Computed values

According to r²SCAN+rVV10, WRuPtNi (I-4m2) has a mean atomic volume of 13.6 Å³ per atom.

According to optB86b-vdW, Ba2CuO2F (R-3m) has a computed minimum direct energy gap of 2.356 eV.

According to HSE06 hybrid DFT, CaPd2Sn (R-3m, No. 166) has a lowest ω_opt(Γ) (< 0 if imaginary) of 81.98 cm^-1.

At the DFT (PBEsol) level, BaLa2O2 (I4/mmm, No. 139) shows a C33 of 31.78 GPa, a C44 of 4.26 GPa and a Poisson's ratio from the Hill-averaged bulk and shear moduli of 0.289.

At the PET-OMAD-S (machine-learned potential) level, TiTa2Pt (Ama2, No. 40) shows a lowest ω_opt(Γ) (< 0 if imaginary) of 95.86 cm^-1.

When CuSeO3 (P21/c) is measured, the ordered moment is 0.73 μB (for Cu, the larger of two copper sites' moments, at 1.5 K, by neutron diffraction, on a powder and a single crystal). According to HSE03, CuSeO3 (P-1, No. 2) (at 4 GPa) (remark: not the ground state) has a largest on-site spin moment of 0.750 μB.

At the SevenNet-l3i5 (machine-learned potential) level, PbSiGe6 (I-4, No. 82) shows a bulk modulus of 57 GPa.

At the DFT (PBEsol) level, AuAlS2 (R-3m, No. 166) (remark: without LO-TO splitting) shows a highest Γ-point phonon frequency of 473 cm^-1.